Calculations on Cs2P4O11 in P1 with DD-r2SCANH with spin-orbit coupling yield an excess of the smallest direct bandgap over the fundamental bandgap at the DD-r2SCANH level of 0.03 eV. With r2SCAN+U, we obtain for VCr₂LiO₇ in P1 a maximum magnetic moment on an individual atom of 2.33 Bohr magnetons, a magnetisation μ0M of 0.37 T and a min(E_non-FM) − EFM of 1.1 meV per magnetic atom. Calculations on GaInI₂ in Pmma with rev-vdW-DF2 yield a volume per atom of 34.7 Å³ per atom. With r2SCAN, we obtain for HgBiS₂Br in C2/m a r2SCAN-calculated ε_inf of 8.56. Calculations on PtMgBa in Pnma with PBE yield a volume per atom of 27.0 Å³ per atom. With r2SCAN+U fit to orders, mean field, we obtain for Co₂K₂O₅ in C2/c (transition: Néel) a mean-field Néel temperature T_N from energy mapping of 1876 K. With HSE06, we obtain for O3-type sodium ferrite a mass density of 4.35 g/cc. In experiments on NaFeO2 (phase not stated), the density is 4.05 g/cm³. With r2SCAN, we obtain for Tl₂Nb₄C₃ in P-3m1 a heat of formation of -0.43 eV per atom. With r2SCAN, we obtain for Al₁₄Ga₄Co₁₅Mn₄ in R-3m (remark: the magnetic order is undecided) a net spin moment of 0.29 μ_B/atom. Calculations on YPt5Bi in R-3m with r2SCAN yield a volume per atom of 18.8 Å³ per atom. With r2SCAN, we obtain for Bi₄Pb₂Sb₂Te₁₁ in R-3m a volume per atom of 35.5 Å³ per atom. Calculations on nickel perrhenate in P-3m1 with r2SCAN+U yield a heat of formation of -1.78 eV per atom. With r2SCAN, we obtain for MnCo4P in Cmcm a maximum magnetic moment on an individual atom of 3.26 Bohr magnetons, a magnetisation μ0M of 1.65 T, a spin polarization ratio at the Fermi energy (absolute value) of 54 % and a min(E_non-FM) − EFM of 56.9 meV per magnetic atom. With r2SCAN+rVV10, we obtain for BiBaLi in P-62m a mass density of 5.85 g/cc, an energy relative to competing phases of 53 meV/atom and an atomization energy per atom of 3.11 eV per atom. With r2SCAN, we obtain for Sn₂TlF₅ in P3 a mass density of 5.65 g/cc, an energy relative to competing phases of 4 meV/atom and an atomization energy per atom of 3.92 eV per atom. Calculations on LuCsSe₂ in P6₃/mmc with HSEsol yield a volume per atom of 30.2 Å³ per atom. With HSE06, we obtain for zinc antimonate in P-31m a volume per atom of 11.7 Å³ per atom. Experimentally, ZnSb2O6 (P42/mnm) has a volume of 11.19 Å³/atom (diffraction). Calculations on FeMnLiO₄ in Cc with r2SCAN+U yield a mass density of 4.45 g/cc and an energy relative to competing phases of 58 meV/atom. With PBE, we obtain for CoEuO₃ in Pm-3m a G of 56 GPa and an elastic modulus (E) of 151 GPa. With r2SCAN, we obtain for Nb₂ZrB₆ in P6/mmm a heat of formation of -0.86 eV per atom. With r2SCAN, we obtain for AlMnSr₂O₅ in Ima2 a heat of formation of -2.94 eV per atom. Calculations on AuCs₆O₂Br in P-6m2 with r2SCAN yield a mass density of 4.86 g/cc, an energy relative to competing phases of 0 meV/atom and an atomization energy per atom of 2.64 eV per atom. Calculations on nickel hydrogencyanamide in Pnnm with r2SCAN+rVV10 yield a current spin polarization along the optimal direction of 0.0 %, a largest altermagnetic splitting between spin-up and spin-down bands of 0.00 eV, a mean altermagnetic spin-splitting energy ⟨ΔE⟩ of 0.000 eV and an energy by which the lowest altermagnetic ordering is favored over its best non-AM competitor of -6.2 meV per magnetic atom. Calculations on FeBrCl₂ in C2/m with r2SCAN+U yield a net spin moment of 0.00 μ_B/atom.